DFT results

In the lab, CsSnCl3 (Pm-3m) shows an optical gap of 2.83 eV (at room temperature, by diffuse reflectance, on a powder). Within DD-RSH-CAM with spin-orbit coupling, cubic cesium tin chloride (geometry optimized at the r²SCAN+rVV10 level) is found to have a theoretical E$_g$ of 1.20 eV.
When BaZnOS (Cmcm) is measured, the band gap is 3.9 eV (powder, diffuse reflectance). Within B3LYP, barium zinc oxysulfide (BaZnOS) (#63) is found to have a theoretical E$_g$ of 3.80 eV.